{"formula": "VSe2", "sg": "P-3m1", "case": "+0.75% biaxial strain in the (0001) plane", "xc": "LDA", "calculated band gap [eV]": 0.00}
{"formula": "orthorhombic Re3B", "sg": "No. 63", "case": "under uniaxial strain of +2% in the [100] direction", "xc": "AM05", "calculated band gap [eV]": 0.00, "lab value": "unstrained Re3B (Cmcm): band gap 0 eV (a metal, no gap)"}
{"formula": "CaCuAlSb2", "sg": "P3m1", "case": "+1.5% biaxial strain in the (0001) plane", "xc": "PBEsol", "calculated band gap [eV]": 0.00}
{"formula": "VAsBr", "sg": "Cmmm", "case": "at 1 GPa", "xc": "HSE03", "calculated band gap [eV]": 0.00}
{"formula": "monoclinic GaAl5As6", "sg": "No. 8", "case": "uniaxially strained by +2% along [100], zero transverse strain", "xc": "AM05", "calculated band gap [eV]": 0.97}
{"formula": "cubic K2BiNbO6", "sg": "No. 225", "xc": "HSE06@PBE", "calculated band gap [eV]": 2.17}
{"formula": "cubic K2AgSbBr6", "sg": "No. 225", "xc": "HSE06@PBE", "calculated band gap [eV]": 1.54}
{"formula": "rhombohedral Cu3Zn2", "sg": "No. 166", "case": "keeping the Ag3Zn2 lattice", "xc": "PBEsol", "calculated band gap [eV]": 0.00}
{"formula": "cubic cobalt disilicide", "sg": "No. 225", "case": "keeping the RuSi2 lattice", "xc": "AM05", "calculated band gap [eV]": 0.00}
{"formula": "monoclinic PbCdS2O6", "sg": "No. 6", "xc": "PBE0@PBE", "calculated band gap [eV]": 4.63}
{"formula": "rhombohedral AuAlN2", "sg": "No. 160", "xc": "LDA (VWN)", "calculated band gap [eV]": 0.00}
{"formula": "monoclinic ordered Sn0.75Ge0.25O", "sg": "No. 8", "xc": "PBE0", "calculated band gap [eV]": 1.63}